First-principles data

r2SCAN0 run on Sc3BiO6 [No. 148] finished: threshold energy for strong absorption (10 per micrometer) = 5.825 eV, reflectance (589 nm) = 12.16 %, refractive index n (λ = 589 nm) = 2.071, k at 589 nm = 0.000, refractive index n (λ = 193 nm) = 2.852, k at 193 nm = 0.520
DFT (LDA) run on ZnIr2Fe [No. 166], spins up-up-down-down finished: magnetization M = 0.00 Bohr magnetons per atom
DFT-PBEsol run on Cr2Nb2TaN5 [No. 44] finished: magnetization M = 0.46 Bohr magnetons per atom
MACE-MPA-0 (machine-learned potential) run on NiPtCo3Fe5 [No. 99], -1% uniaxial strain along [110] (remark: doubtful: it relaxed to a cell whose proportions differ from the given one's by over 8%) finished: energy relative to the unstrained structure = 0.390 meV atom⁻¹, σ_uniaxial (tensile > 0) = -1.012 GPa
SevenNet-l3i5 (machine-learned potential) run on Co5VNb4 [No. 123] finished: lowest q = 0 optical phonon frequency ν_opt (minus sign if imaginary) = 36.79 cm-1
OFR2 run on NiSi [No. 59] finished: mean atomic volume = 11.3 Å³ per atom [lab value: NiSi (Pnma): volume 12.10 Å³/atom (diffraction)]
BEEF-vdW run on Fe3Pb4O8I [No. 123], at 3 GPa finished: D(E) averaged from about 0.4 eV below to about 0.4 eV above E_F = 0.400 states/eV per atom, degree of spin polarisation around E_F = -65.14 %, largest local spin magnetic moment μ_spin = 3.638 μB
HSE06+D3 run on C6H11NO5 [No. 1], at 1 GPa finished: calculated band-gap energy = 6.53 eV